Task: estimate the SCAN result for HfMoTi2O8 (Cmm2).
Answer: calculated electronic band gap 0.0 eV

Q: What does PBEsol give for NiAs-type CrTe (spins alternating (10-10) planes)?
A: The calculated electronic band gap is 0.0 eV.
Experimentally, CrTe (B8_1 (NiAs type), P63/mmc) has a band gap of 0 eV (metallic, no gap).

Task: estimate the GLLB-SC result for InSc2AlN4 (P-4m2, #115).
Answer: calculated electronic band gap 3.2 eV

Q: What does HSE06 give for In3GaAs4 (R3m, #160)?
A: The calculated electronic band gap is 0.3 eV.
Experimentally, In0.75Ga0.25As (alloy, F-43m) has a band gap of 0.57 eV (12 K, band-to-band photoluminescence peak).

Task: estimate the GLLB-SC result for SiO2 (P1, #1).
Answer: calculated electronic band gap 10.3 eV
Experiment gives SiO2 (phase not stated) a band gap of 9.0 eV (indirect).

Task: estimate the WC result for TaNSe (P21/c).
Answer: calculated electronic band gap 0.0 eV

Q: What does r²SCAN give for Ti2IrPdSi4 (Pm, #6) (+1.5% uniaxial strain along [010], other dimensions held)?
A: The calculated electronic band gap is 0.0 eV.

Q: What does HSE06@PBE give for cubic Sb2O3 (+0.5% biaxial strain in the (001) plane)?
A: The calculated electronic band gap is 4.1 eV.
Experiment gives unstrained Sb2O3 (Fd-3m) an optical gap of 4.0 eV (roughly, for indirect transitions, at an unstated temperature, by optical measurements).

Q: What does PBE give for SnPb3TeSe3 (Cm, #8)?
A: The calculated electronic band gap is 0.0 eV.

Task: estimate the PBE0 result for fluorite CaF2 (on the lattice of CdF2).
Answer: calculated electronic band gap 10.0 eV
Measurements on unstrained CaF2 (Fm-3m) find a band gap of 11.8 eV.

Q: What does HSEsol give for ScInGa2Al2N6 (Cm)?
A: The calculated electronic band gap is 3.2 eV.

Q: What does HSE03 give for CdGeO2 (P4/nmm, #129)?
A: The calculated electronic band gap is 1.9 eV.

Task: estimate the GFN1-xTB (tight binding) result for a sheet of WS2 (-2% biaxial strain in its plane).
Answer: calculated electronic band gap 2.4 eV

Q: What does WC give for LiTaO3 (P4/mbm, #127)?
A: The calculated electronic band gap is 2.2 eV.
In the lab, LiTaO3 (R3c) shows a band gap of 4.7 eV.

Q: What does r2SCAN+rVV10 give for Ni3Au (Fm-3m, #225)?
A: The calculated electronic band gap is 0.0 eV.

Q: What does LDA give for AlSc2N3 (C2/m) (C2/m order with 50% unlike pairs)?
A: The calculated electronic band gap is 0.2 eV.